Ti₃TaSn₂ (P-3m1) was studied in PET-MAD-S 1.6 (machine-learned potential), where its C44 equals 48.39 GPa, its isotropic Poisson ratio (VRH) equals 0.295, its isotropic aggregate V_P equals 4.994 km s⁻¹, its speed of sound (shear waves, polycrystal) equals 2.691 km s⁻¹ and its Debye temperature Θ_D from the average sound velocity equals 340.8 K.
Within HSE06, phi-AgIn2 (I4/mcm) is found to have an average volume per atom of 22.7 Å³ per atom. Experiment gives it a volume of 22.17 Å³/atom (diffraction).
Li₂CrOF₅ (Cm) was studied in vdW-DF2 (remark: doubtful: it includes the strain energy of another functional's geometry), where its E_f equals -2.84 eV/atom.
Within r²SCAN, LiBiOSe (P4/nmm) (-2.25% biaxial strain in the (001) plane) is found to have a lowest ω_opt(Γ) (< 0 if imaginary) of 50.57 1/cm, an orientationally averaged electronic relative permittivity ε_r,∞ of 7.621, a n_∞ (orientational average) of 2.761 and a linear birefringence (e-ray index minus o-ray index) of -0.259.
BeZnSe₂ (Pna2₁) was studied in r²SCAN, where its orientationally averaged electronic relative permittivity ε_r,∞ equals 5.961 and its n_∞ (orientational average) equals 2.442.
Within BLYP, TaRu₃ (Pm-3m) is found to have a density of states within about 0.2 eV of the Fermi energy of 1.214 states/eV per atom and an average Fermi velocity of 4.577 10⁵ m/s.
Within r²SCAN, akimotoite (MgSiO₃) (+1.5% uniaxial strain along [1-100], other dimensions held) is found to have a computed minimum direct energy gap of 6.946 eV. In the lab, unstrained MgSiO3 (enstatite, Pbca) shows a band gap of 8.8 eV (300 K, normal-incidence specular reflectance).
TiIrCu (Cmcm) was studied in PET-OMAD-S (machine-learned potential), where its average volume per atom equals 13.7 Å³ per atom.
Within HSE06, Si₄GeSn₃ (P2) (+1.2% uniaxial strain along [001]) (remark: doubtful) is found to have a computed band-gap energy of 0.25 eV.
Ta₃V₂ (I4/mmm) was studied in GGA-PBEsol (remark: without LO-TO splitting), where its top zone-centre optical mode equals 232 1/cm.
Mg3Cd (Fm-3m) was studied in SOGGA (remark: without LO-TO splitting), where its top zone-centre optical mode equals 242 1/cm.
Within LDA, SnGe3S4 (Pm) is found to have a computed band-gap energy of 0.93 eV. In experiments on Ge0.75Sn0.25S (Pnma), the band gap is 1.4 eV (nanostructure, diffuse reflectance).